Simulation summary

formula, space group, system, experimental value, method, remark, result
Pb2TiSnO6, R3, "Al incorporated on the Pb sublattice (site 2 of 2), 1 in every 8 substituted", -, r²SCAN0, -, theoretical maximum gap around the Fermi energy 3.217 eV; theoretical gap between the highest occupied and lowest unoccupied levels 1.110 eV; total spin moment per cell 1 μB; maximum spin magnetic moment on a single atom 0.242 μB
VAu6Ag, P4/mmm, "neutral Au vacancy (next to 8 Au and 4 V), 32-atom supercell, elemental reference states", -, r²SCAN+rVV10, doubtful: it includes the strain energy of another functional's geometry, E_f 1.15 eV
Cu3Si, -, "(0001) surface slab, ~8 Å thick, outermost Cu replaced by Ag", -, DFT-PBEsol, -, average nearest-neighbor distance 2.535 angstrom; thickness excluding van der Waals radii 6.889 angstrom; nearest-neighbor distance between a substituted site and the rest of the film 2.581 angstrom
MgCd2ZnTe4, R3m, "P incorporated on the Te sublattice (next to 1 Cd and 3 Zn), 1 in every 16 substituted", -, DFT-HSE06, doubtful: it includes the strain energy of another functional's geometry, ΔE_sub 2.13 eV
MgLaNi2As2, C2/m, "Cd substituting for Mg, 1 in 4", -, DFT-r2SCAN, -, ΔE_sub 1.35 eV
HfZrO4, Pmn21, -, -, DFT-r2SCAN, -, onset of the high-absorption region (α ≥ 10/μm) 5.323 eV; reflectivity at 589 nm 16.72 %; real refractive index (589 nm) 2.384; optical constant k at λ = 589 nm 0.000; real refractive index (193 nm) 3.198; optical constant k at λ = 193 nm 0.923
Si2C, I-4m2, "Bi substituting for Si (next to 4 C), 1 in 20", -, TM, -, N(E) within ~0.4 eV of E_F 0.215 states/eV per atom
InGa3P2As2, R3m, "Ge substituting for P (next to 3 Ga and 1 In), 1 in 8", -, DFT-PBEsol, -, theoretical maximum gap around the Fermi energy 0.231 eV; theoretical gap between the highest occupied and lowest unoccupied levels 0.000 eV
MgCdZnSe2S, C2, -, -, WC, doubtful: it includes the strain energy of another functional's geometry, formation energy per atom -0.85 eV/atom
NbSnS2Se2, P-3m1, "Bi incorporated on the Sn sublattice, 1 in every 4 substituted", -, SCAN+rVV10, doubtful: it includes the strain energy of another functional's geometry, ΔE_sub 1.61 eV
Fe3PtNi2, -, "(110) surface slab, ~7 Å thick, indexed on the ordered crystal's axes, outermost Fe replaced by Mn", -, DFT-PBEsol, -, average nearest-neighbor distance 2.467 angstrom; thickness excluding van der Waals radii 5.782 angstrom; nearest-neighbor distance between a substituted site and the rest of the film 2.487 angstrom
TaMo2Se3S3, Cm, -, -, rev-vdW-DF2, -, N(E) within ~0.4 eV of E_F 0.357 states/eV per atom; TaMo2Se6–TaMo2S6 mixing energy (Cm endmembers as reference) 2.611 meV atom⁻¹
Sr2Ca2Mg, I4/mmm, -, -, optB88-vdW, -, theoretical electronic band gap 0.00 eV
Y2Co2In, P4/mbm, -, -, DFT-r2SCAN, doubtful: it relaxed to a cell whose proportions differ from the given one's by over 8%, polycrystalline shear wave velocity 2.373 km/s; θ_D from the mean sound velocity 287.2 K
kyanite (Al2SiO5), P-1, "Ru substituting for Al (site 1 of 4), 1 in 8", -, DFT-r2SCAN, -, total spin moment per cell 1 μB; maximum spin magnetic moment on a single atom 0.699 μB
Ba3MnNb2O9, P-3m1, -, "ordered moment = 4.91 μB (for Mn, 1.5 K, neutron powder diffraction)", vdW-DF2, -, maximum spin magnetic moment on a single atom 4.371 μB
PtV2Te6, C2/m, -, -, HSE06+D3(BJ), -, N(E) within ~0.2 eV of E_F 0.334 states/eV per atom; spin polarisation near the Fermi level 10.93 %; maximum spin magnetic moment on a single atom 2.080 μB
SrInAlS4, P4/nbm, -, -, DFT-r2SCAN, -, volume per atom 25.6 A^3/atom
Zn4S3Te, Cm, "Cl incorporated on the S sublattice (site 5 of 6), 1 in every 12 substituted", -, MACE-MPA-0+D3(BJ) (machine-learned potential), -, ΔE_sub 0.39 eV
Mg2Cd2Te3S, Cm, -, -, DFT-HSE06, -, hole effective mass (harmonic mean over directions) 0.387 m_0
NaAsS2, C2/c, -, -, DFT-r2SCAN, -, hole effective mass (harmonic mean over directions) 1.028 m_0
VHf4TaC6, P1, "neutral Hf vacancy (site 2 of 4), calculated in a cell of 36 atoms", -, DFT-r2SCAN, -, mean radial displacement of the defect's first coordination shell (positive outward) 0.069 angstrom; maximum host-atom displacement 0.147 angstrom
InSb2Te4, R-3m, -, -, rev-vdW-DF2, -, formation energy per atom -0.16 eV/atom
YCo2In, Pmma, -, -, HISS, -, net spin moment 0.91 Bohr magnetons per atom